First-principles data

| Crystal | Symmetry | Case | observed | Method | Remark | Result |
|---|---|---|---|---|---|---|
| K3AlP2 | Ibam | +2.4% biaxial strain in the (001) plane, other dimensions held | - | GGA-PBEsol | doubtful | mean electronic relative permittivity 6.127; long-wavelength refractive index (mean over directions) 2.475 |
| LuYF2Cl4 | C2, #5 | - | - | r²SCAN | - | mean electronic relative permittivity 3.304; long-wavelength refractive index (mean over directions) 1.818 |
| SiN | Pnnm, #58 | - | SiN (phase not stated): refractive index = 2.2 (at 1550 nm, LPCVD film, nominal composition) | r²SCAN+D3(BJ) | - | mean electronic relative permittivity 4.829; long-wavelength refractive index (mean over directions) 2.197 |
| KRbLi2I4 | Amm2 | - | - | GGA-PBEsol | - | mean electronic relative permittivity 3.198; long-wavelength refractive index (mean over directions) 1.788 |
| BiCa2K2As | P4mm, #99 | (001) plane strained biaxially by +1.5% | - | r²SCAN+D3(BJ)-ATM | - | mean electronic relative permittivity 5.775; long-wavelength refractive index (mean over directions) 2.403 |
| SrCa2PbTe3Se | Pm | - | - | GGA-PBEsol | - | mean electronic relative permittivity 8.140; long-wavelength refractive index (mean over directions) 2.853 |
| Ga3AlP4 | Amm2, #38 | - | - | r²SCAN+D3(BJ) | - | mean electronic relative permittivity 8.408; long-wavelength refractive index (mean over directions) 2.900 |
| AlNaO2 | I-42d, #122 | - | AlNaO2 (Pna21): refractive index = 1.566 (at 589 nm) | AK13 | - | mean electronic relative permittivity 2.285; long-wavelength refractive index (mean over directions) 1.512; birefringence (extraordinary less ordinary index) 0.015 |
| K4CsClI4 | Immm, #71 | - | - | GGA-PBEsol | - | mean electronic relative permittivity 2.875; long-wavelength refractive index (mean over directions) 1.696 |
| ZrBi2CaO6 | R3, #146 | at a pressure of 4.5 GPa | - | LDA | - | mean electronic relative permittivity 5.774; long-wavelength refractive index (mean over directions) 2.403; birefringence (extraordinary less ordinary index) -0.090 |
| Ca3PI3 | Pm, #6 | constrained to the Cd3PI3 lattice | - | GGA-PBEsol | doubtful | mean electronic relative permittivity 5.014; long-wavelength refractive index (mean over directions) 2.239 |
| InPbCsCl6 | P312, #149 | - | - | GGA-PBEsol | - | mean electronic relative permittivity 2.904; long-wavelength refractive index (mean over directions) 1.704; birefringence (extraordinary less ordinary index) -0.159 |
| chalcopyrite MgSiP2 | - | +2% strain along [110], no Poisson relaxation | unstrained MgSiP2 (I-42d): electronic permittivity = 7.423 (single crystal, in the basal plane, ellipsometry) | GGA-PBEsol | doubtful | mean electronic relative permittivity 8.941; long-wavelength refractive index (mean over directions) 2.990 |
| Zr3GeO8 | Pmmm, #47 | - | - | r²SCAN | - | mean electronic relative permittivity 4.694; long-wavelength refractive index (mean over directions) 2.167 |
| Na2Bi2O2SSe | P4mm | -0.75% uniaxial strain along [001] | - | GGA-PBEsol | - | mean electronic relative permittivity 8.370; long-wavelength refractive index (mean over directions) 2.893 |
| SrLaNaSSe2 | Cmcm | - | - | r²SCAN | - | mean electronic relative permittivity 5.355; long-wavelength refractive index (mean over directions) 2.314 |
| Sr2SbBr | R-3m, #166 | - | - | r²SCAN+D3(BJ) | - | mean electronic relative permittivity 5.570; long-wavelength refractive index (mean over directions) 2.360 |
| HgNa2SiSe4 | I-42m, #121 | - | - | r²SCAN+D3(BJ)-ATM | - | mean electronic relative permittivity 5.447; long-wavelength refractive index (mean over directions) 2.334 |
| AgCs2Cl7 | I4/mmm, #139 | uniaxial strain ∥ [001]: +0.8% | - | r²SCAN | doubtful | mean electronic relative permittivity 4.709; long-wavelength refractive index (mean over directions) 2.170 |
| Ag2Y2TeSSe2 | Cm, #8 | - | - | GGA-PBEsol | doubtful | mean electronic relative permittivity 10.18; long-wavelength refractive index (mean over directions) 3.191 |
| Ag2CuC3N3S3 | Cm, #8 | - | - | BLYP+U+D3(BJ) | - | mean electronic relative permittivity 3.757; long-wavelength refractive index (mean over directions) 1.938 |
| Ga4Se3STe2 | Cm | - | - | r²SCAN | - | mean electronic relative permittivity 6.167; long-wavelength refractive index (mean over directions) 2.483 |
| SiO2 | C2, #5 | uniaxial strain ∥ [100]: +0.75% | unstrained SiO2 (amorphous): electronic permittivity = 2.1; unstrained SiO2 (quartz): refractive index = 1.544 (at 589 nm, uniaxial crystal) | r²SCAN+D4 | - | mean electronic relative permittivity 1.975; long-wavelength refractive index (mean over directions) 1.405 |
| W2BaK2O8 | R-3m, #166 | - | - | GGA-PBEsol | - | mean electronic relative permittivity 3.034; long-wavelength refractive index (mean over directions) 1.742; birefringence (extraordinary less ordinary index) -0.048 |